| Crystal | Symmetry | System | Functional | Atomic volume [Å³ per atom] | experimental value |
|---|---|---|---|---|---|
| HfTiVN3 | #156 | +1.6% biaxial strain parallel to (10-10) | DFT-PBEsol | 9.9 | - |
| Sn6O | #162 | - | GFN1-xTB (tight binding) | 18.1 | - |
| NaCl-type SnSe | - | - | CHGNet 0.3.0 (machine-learned potential) | 27.8 | volume = 27.27 Å³/atom (diffraction) |
| ε-InSe | #187 | -2.4% biaxial strain parallel to (0001) | RPBE+D3 | 29.4 | - |
| Mg3CdZn2O6 | #8 | +2% biaxial strain parallel to (001) | DFT-PBEsol | 12.8 | - |
| GaAl2B2N5 | R3m | - | DFT-PBEsol | 8.8 | - |
| BiNbO4 | P-4m2 | - | DFT-r2SCAN | 12.5 | BiNbO4 (P-1): volume = 13.55 Å³/atom (diffraction) |
| Ba5Cl2Br8 | #85 | - | DFT-PBEsol | 33.8 | - |